Computed values

According to mBEEF, BiFeNbO6Sr in R3, no. 146 ((0001)-plane biaxial strain: -0.75%) has a net spin moment of 0.40 Bohr magnetons per atom.
At the LDA (VWN) level, L12 Fe3Ga shows a net spin moment of 1.68 Bohr magnetons per atom.
As measured, CoFe2Si (Fm-3m) has a saturation moment per atom of 1.3 μB (polycrystal, 1.8 K, SQUID saturation magnetization). According to LDA, CoFe2Si in Fm-3m, no. 225 has a net spin moment of 1.01 Bohr magnetons per atom.
At the r2SCAN+rVV10 level, NbCr2Se5S in Cm (+1% uniaxial strain along [010], other dimensions held) shows a net spin moment of 0.58 Bohr magnetons per atom.
At the r2SCAN+rVV10 level, IrMnO4 in P2/m, no. 10 ((100)-plane biaxial strain: -1%) (remark: doubtful) shows a net spin moment of 0.34 Bohr magnetons per atom.
According to revTPSS, MgCoIrSn in F-43m (-3% biaxial strain in the (110) plane) has a net spin moment of 0.11 Bohr magnetons per atom.
According to LDA, Br2FeH4O2 in C2/m, no. 12 (magnetic moments in a 90° spiral) has a net spin moment of 0.00 Bohr magnetons per atom.
At the PBEsol level, CrN4Ta2Ti in R3m, no. 160 shows a net spin moment of 0.23 Bohr magnetons per atom.